Benchmark for UGe3 (Pm-3m)

Volume: calculated: r2SCAN meta-GGA 18.28 Å³/atom; PBEsol+SOC 17.87 Å³/atom; r²SCAN-L 18.66 Å³/atom; PET-MAD-S 1.6 (machine-learned potential) 18.16 Å³/atom; rVV10 19.26 Å³/atom; CHGNet 0.3.0 (machine-learned potential) 18.76 Å³/atom; HISS 17.78 Å³/atom; DFT (PBEsol) 17.77 Å³/atom; r²SCAN+SOC 18.35 Å³/atom; MACE-MPA-0 (machine-learned potential) 19.03 Å³/atom; TM 17.58 Å³/atom; HSE06 hybrid DFT 17.98 Å³/atom | expt.: 18.60 Å³/atom (diffraction)